## ZnSiO3 (R3c)
rigid-ion Morse (force field) results
bulk modulus K: 190 GPa
experiment: ZnSiO3 (ilmenite): bulk modulus = 216 GPa (K' assumed 4, static compression XRD)

## Fe4Al3Si (P4/mmm, No. 123)
DFT (PBEsol) results
enthalpy of formation: -0.46 eV per atom

## Ti2Cu3 (P4/nmm, No. 129)
vdW-DF2 results
remark: doubtful: it includes the strain energy of another functional's geometry
enthalpy of formation: -0.06 eV per atom
experiment: formation enthalpy = -46.8 kJ/mol (calorimetry)

## Fe3CuBi2Sb2Te4 (P1, No. 1), (2,2) superlattice
DFT (PBEsol) results
remark: not the ground state
net magnetic moment μ: 0.61 Bohr magnetons per atom

## Ca4Pt4AlCd (Pmmn), 2 + 2 superlattice
r2SCAN-L results
remark: doubtful: it includes the strain energy of another functional's geometry
enthalpy of formation: -0.94 eV per atom

## tetragonal dimolybdenum boride
DFT (PBEsol) results
enthalpy of formation: -0.36 eV per atom
experiment: formation enthalpy = -106.8 kJ/mol (tetragonal)

## Rb2InCuCl6 (Fm-3m, No. 225)
r2SCAN meta-GGA results
unit-cell parameter a: 10.10 angstrom
density ρ: 3.629 g cm⁻³
average nearest-neighbor distance: 2.718 angstrom
mean nearest-neighbour (NN) distance of rubidium for a coordination number of 12: 3.569 angstrom

## ordered Ta0.5Nb0.5Co2 (Pmma, No. 51), (2,2) superlattice
TM results
near-Fermi-level density of states (DOS, window half-width ≈ 0.4 eV): 1.451 states/eV per atom

## ordered Mo0.5W0.5Si0.5Ge1.5 (Cm, No. 8), (2,2) superlattice
PET-MAD-S 1.6 (machine-learned potential) results
bulk modulus K: 173 GPa

## UAsSe (P4/nmm)
BEEF-vdW results
near-Fermi-level density of states (DOS, window half-width ≈ 0.4 eV): 1.450 states/eV per atom
degree of spin polarisation around E_F: 83.55 %
max. atomic spin moment m_s: 2.383 μ_B
experiment: ordered moment = 1.5 μB (ZrSiS type, for U)

## TiCu3 (Pmmn, No. 59)
DFT (PBEsol) results
atomic volume: 12.5 Å3/atom

## C54-titanium disilicide
HSE06 hybrid DFT results
near-Fermi-level density of states (DOS, window half-width ≈ 0.4 eV): 0.275 states/eV per atom